Formula  Symmetry  System  experiment  Functional  Remark  Result
Ni3Si  Pm-3m  -  -  PBEsol  -  V/N 10.4 Å^3/atom
ZrMo2O8  Pmn21  -0.8% biaxial strain in the (001) plane  -  PBEsol  without LO-TO splitting  top zone-centre optical mode 1000 1/cm
FeNi4  Immm  +3% biaxial strain in the (100) plane  unstrained Fe0.2Ni0.8 (alloy, Fm-3m): saturation moment per atom 1.06 μB (magnetization below 5 K)  r²SCAN+SOC  -  magnetization M 1.16 Bohr magnetons per atom
InZnTi4N2  P-6m2, no. 187  -  -  LDA (VWN)  -  density of states within about 0.2 eV of the Fermi energy 0.491 states/eV per atom
Zn4TaPN6  Cm  on the lattice of Zn4AsPN6  -  HSE06  -  average nearest-neighbor distance 1.807 Å; average of the 4 shortest interatomic distances from the Ta site 1.922 Å
Hg3CdSe2STe  Cm, no. 8  -  -  vdW-DF3-opt1  -  V/N 29.7 Å^3/atom
Ta2Se  P4/nmm, no. 129  +2% isotropic strain within the (001) plane  -  HSE06+D3(BJ)  -  lowest ω_opt(Γ) (< 0 if imaginary) 57.56 1/cm
trilithium tantalate (Li3TaO4)  C2/m, no. 12  -2% isotropic strain within the (001) plane  unstrained Li3TaO4 (C2/c): volume 9.43 Å³/atom (293 K, diffraction)  PBEsol  -  V/N 9.0 Å^3/atom
AlB3P3As  Pm, no. 6  -  -  HSE06  -  theoretical minimum direct energy gap 1.274 eV
Cs2ClBr  P4/mmm, no. 123  -  -  HSE06  -  theoretical E_gap 5.65 eV
In2Mg2CaBa  P-3m1, no. 164  -  -  vdW-DF-cx  -  density of states within about 0.2 eV of the Fermi energy 0.594 states/eV per atom
Sr2Ni2Ru2Si3Ge  C2  -0.75% biaxial strain in the (001) plane  -  HSE12s+SOC  -  theoretical E_gap 0.00 eV
Rb3SeO4H  P-43m  -  -  MACE-MPA-0 (machine-learned potential)  -  V/N 22.5 Å^3/atom
Hf2V3Mn  R-3m  -  -  MACE-MPA-0 (machine-learned potential)  -  stiffness matrix element C44 52.96 GPa; ν (Hill average) 0.351; polycrystalline P-wave velocity 4.832 km/s; transverse sound velocity vt of the polycrystalline aggregate 2.313 km/s; ΘD (elastic) 309.3 K
Ru5Ni  P-6m2  at 20 GPa  -  HSE06  -  lowest ω_opt(Γ) (< 0 if imaginary) 91.16 1/cm
ScInN2  I41/amd  at 10 GPa  -  PBEsol  -  V/N 11.4 Å^3/atom
magnesium metasilicate post-perovskite  -  ε_[010] = +2%, uniaxial  unstrained MgSiO3 (R-3): highest zone-centre phonon 802 cm⁻¹ (powder, 293 K, Raman spectroscopy)  PBEsol  without LO-TO splitting  top zone-centre optical mode 802 1/cm
chalcopyrite GaInSb2  -  -  -  PET-MAD-S 1.6 (machine-learned potential)  -  stiffness matrix element C44 32.50 GPa; highest phonon frequency at q = 0 for the cell used in the calculation 209.3 1/cm; ν (Hill average) 0.267; hardness (Vickers, empirical estimate) 3.712 GPa; polycrystalline P-wave velocity 3.723 km/s; transverse sound velocity vt of the polycrystalline aggregate 2.098 km/s
KSrAs  F-43m  -  -  SevenNet-l3i5 (machine-learned potential)  without LO-TO splitting  top zone-centre optical mode 137 1/cm
ZnRb2H4  I4/mmm, no. 139  -  -  r²SCAN  without LO-TO splitting  top zone-centre optical mode 1122 1/cm
Hg2Cd2SeTe3  P3m1, no. 156  -  -  Stillinger-Weber (force field)  -  Hill-averaged shear modulus GH 18.23 GPa; E_VRH 48.11 GPa; stiffness matrix element C11 70.55 GPa; stiffness matrix element C12 33.73 GPa; stiffness matrix element C13 29.76 GPa; stiffness matrix element C33 73.20 GPa
TiWPtAl3  Amm2  -3% uniaxial strain along [010], other dimensions held  -  PET-MAD-S 1.6 (machine-learned potential)  -  lowest ω_opt(Γ) (< 0 if imaginary) 108.4 1/cm
RuNiLaGe2  I-4m2, no. 119  -  -  TM  -  density of states within about 0.2 eV of the Fermi energy 0.527 states/eV per atom
AlGaIn3Sb5  R3m, no. 160  sheared by +4.5% between the [0001] and [1-100] axes  -  r²SCAN  -  lowest ω_opt(Γ) (< 0 if imaginary) 27.41 1/cm
kesterite-type ZnCu2GeTe4  -  -  -  r²SCAN  -  V/N 27.2 Å^3/atom
PbS  P21/m  at 1.5 GPa  PbS (phase not stated) at ambient pressure: density 7500 kg/m³, or 7.5 g/cm³ (cubic)  r²SCAN  -  unit cell dimension a 5.832 Å; unit-cell parameter b 3.965 Å; lattice parameter c 9.885 Å; D_calc 6.954 g cm⁻³; average nearest-neighbor distance 2.719 Å
Al3AgCo2  P4/mmm, no. 123  -  -  PBEsol  -  V/N 12.8 Å^3/atom
KBaGaO3  C2/m  -  -  PBEsol+D3(BJ)  doubtful: it includes the strain energy of another functional's geometry  ΔEf -1.91 eV per atom
Ru2VTiN2  Imm2, no. 44  -  -  PET-OMAD-S (machine-learned potential)  without LO-TO splitting  top zone-centre optical mode 625 1/cm
PbTi2Zr2As  I4mm, no. 107  -  -  PBEsol  -  bulk modulus 128 GPa
In5CuY  P4/mmm, no. 123  -  -  HSEsol  -  lowest ω_opt(Γ) (< 0 if imaginary) 66.16 1/cm
chalcopyrite ZnGeAs2  I-42d  -  highest zone-centre phonon 276 cm⁻¹ (room-temperature micro-Raman)  r²SCAN  without LO-TO splitting  top zone-centre optical mode 272 1/cm